Calculated properties

r2SCAN+D4 predicts that GeTe (space group Pmn2<sub>1</sub>) has an atomic volume of 28 A^3/atom. Experiment gives GeTe (Fm-3m) a volume of 26.81 Å³/atom (diffraction).